First-principles data

compound & space group & case & functional & remark & result & measured \\
\hline
Er$_2$InTe & Cmcm, no. 63 & - & DFT (r2SCAN) & - & formation energy of the most stable exchange antisite pair 1.02 eV & - \\
Li3Cu2Zn4 & P-3m1 & - & r2SCAN+rVV10 & - & modulus of rigidity 37 GPa; E 95 GPa & - \\
In$_4$Sb$_3$Se(102) surface & I-42m & - & r2SCAN+rVV10 & - & E$_{vac}$ − E$_F$ 4.05 eV & - \\
GaHf$_4$C$_3$ & P6$_3$/mmc & - & DFT (r2SCAN) & - & surface energy γ of the lowest-energy face in its most stable termination 1.95 J m⁻²; work function Φ for the most stable facet and termination 4.50 eV & - \\
cubic perovskite SrLiH$_3$ & - & - & DFT (r2SCAN) & - & r2SCAN electronic dielectric constant 4.28 & - \\
PdNi(01-12) surface & R-3m & - & DFT (r2SCAN) & - & r2SCAN-calculated hydrogen adsorption energy ΔE_H -0.45 eV; r2SCAN-calculated sulfur adsorption energy ΔE_S -1.755 eV; r2SCAN adsorption energy of H relative to that of S 1.30 eV & - \\
YWB4 & Pbam & no spin & r2SCAN+rVV10 & - & density 8.29 g/cm^3; cohesive energy 6.97 eV/atom & - \\
FeMn$_3$Ge$_2$ & Cm & - & DFT (r2SCAN) & - & density 7.39 g/cm^3; cohesive energy 3.76 eV/atom; density of states at the Fermi energy 0.426 per eV per atom & - \\
Mg$_2$CaAs$_2$ & P-3m1 & - & G0W0 with spin-orbit coupling & - & calculated bandgap 2.41 eV & - \\
TiSc$_2$As$_2$ & P4/nmm & non-spin-polarized & DFT (r2SCAN) & - & density 5.00 g/cm^3; cohesive energy 4.99 eV/atom; density of states at the Fermi energy 0.472 per eV per atom & - \\
Zn$_3$Ba$_2$Si & Fmmm & - & DFT (r2SCAN) & - & calculated bandgap 0.00 eV & - \\
GaLa$_2$N & Cmcm & - & DFT (r2SCAN) & - & density 6.59 g/cm^3; decomposition energy (negative if stable) 95 meV atom⁻¹; cohesive energy 4.89 eV/atom; density of states at the Fermi energy 0.52 per eV per atom & - \\
double perovskite RuGdSr$_2$O$_6$ & - & - & DFT (r2SCAN) & - & largest local moment 6.82 μ_B; magnetic polarization J 0.00 T; energy change from FM to the most stable non-FM ordering -35 meV per magnetic atom & - \\
Ga$_7$Ag$_8$SbO$_{16}$(0001) surface & R-3m & - & DFT (r2SCAN) & - & specific surface energy 0.38 J m⁻² & - \\
LaPS & Pnma & - & the study of doping limits (r2SCAN, against HSE06's band edges) & - & E$_{CBM}$ − E$_{pin}$ for n-type doping -1.04 eV; E$_{pin}$(p-type) − E$_{VBM}$ -0.61 eV & - \\
IrCa(0001) surface & R-3m & - & DFT (r2SCAN) & - & r2SCAN-calculated hydrogen adsorption energy ΔE_H -0.488 eV; ΔE_CO* (r2SCAN) -1.45 eV; r2SCAN adsorption energy of H relative to that of CO 0.96 eV & - \\
InPb$_6$Te$_8$(01-15) surface & R-3 & - & r2SCAN+rVV10 & perhaps lowered by a distortion & specific surface energy 0.21 J m⁻² & - \\
Cd2GeO4 & Pnma & - & DFT (r2SCAN) & - & modulus of rigidity 16 GPa; E 43 GPa & - \\
ZnO & - & Au at the Zn position & r2SCAN, against HSE06's band edges & - & E$_C$ − E$_D$ 1.70 eV; acceptor ionization energy 1.64 eV; depth of the defect's deepest level from the nearer band edge 0.88 eV; defect PL peak position 1.18 eV; classical carrier capture barrier ΔE$_b$ 0.75 eV & - \\
SnZrCu$_2$(11-21) surface & P6$_3$/mmc & - & DFT (PBEsol) & - & specific surface energy 1.64 J m⁻² & - \\
1T-TiTe2 & P-3m1 & - & r2SCAN+D4 & - & V/N 27.7 Å3/atom & volume 26.76 Å³/atom (diffraction) \\
Nb$_8$AuCa$_7$F$_{48}$ & P-1 & - & DFT (r2SCAN) & - & V/N 18.4 Å3/atom & - \\
Ag$_3$PS$_4$ & Pmn2$_1$ & - & r2SCANh & - & V/N 21.6 Å3/atom & volume 21.32 Å³/atom (diffraction) \\
WCaSr$_2$O$_6$(111) surface & P2$_1$/c & - & DFT (r2SCAN) & - & specific surface energy 1.16 J m⁻² & - \\
Mg$_2$BaSi$_2$O$_7$ & Cmcm & - & r2SCAN+rVV10 & - & formation energy per atom -3.17 eV/atom & - \\
Al$_6$CrHf & P4/mmm & - & DFT (r2SCAN) & - & B$_0$ 107 GPa & - \\
RhSi2O(PO4)3 & P321 & (0001) surface & DFT (r2SCAN) & may be polar & specific surface energy 1.12 J m⁻² & - \\
ZrCaSb(001) surface & P4/nmm & - & DFT (r2SCAN) & - & E$_{vac}$ − E$_F$ 2.29 eV & - \\
Li$_3$BN$_2$ & P4$_2$/mnm & - & r2SCAN+rVV10, without spin-orbit coupling, over all directions & - & electron band mass 0.75 mₑ & - \\
SnGa$_4$Sb$_2$Se & I-4 & carriers: holes & HSE06 with spin-orbit coupling where it matters, at 300 K & - & HSE06 density-of-states hole mass m$_{dh}$ 0.18 mₑ & - \\
TiTe$_5$ & Cmcm & - & DFT (LDA) & - & net spin moment 0.00 μB per atom & - \\
BiPd$_6$Tm & P4/mmm & non-spin-polarized & DFT (r2SCAN) & - & V/N 16.9 Å3/atom & - \\